With r2SCAN, we obtain for β-Na2S2 (P63/mmc) a lattice constant a of 4.457 Å and a unit-cell parameter c of 10.214 Å. As measured, Na2S2 (P63/mmc) has a = 4.494, c = 10.228 Å (β, Li2O2 type, X-ray diffraction).
Calculations on baghdadite (Ca₃ZrSi₂O₉) with r²SCAN+D3 yield an electronic contribution to the dielectric constant of 3.13.
Calculations on Heusler Ni₂MnSn (Fm-3m, cubic) with vdW-DF-cx yield a lattice constant a of 5.980 Å. Measurements on Ni2MnSn (Fm-3m) find a = 6.046 Å (X-ray diffraction at room temperature).
With optB88-vdW, we obtain for NbRh3 (Pm-3m) a lattice constant a of 3.893 Å. Measurements on it find a = 3.865 Å (L1_2).